Calculated properties

In experiments on AlSb (F-43m), the bulk modulus is 57.3 GPa (4-coordinated).
Q: What does r2SCAN+rVV10 give for aluminium antimonide?
A: The K0 is 57 GPa.

Measurements on PtS2 (P-3m1) find a highest zone-centre phonon of 343 cm⁻¹ (film, Raman).
Task: estimate the GFN1-xTB (tight binding) result for platinum disulphide [P-3m1] (remark: without LO-TO splitting).
Answer: highest-frequency Γ mode without LO–TO splitting 256 cm-1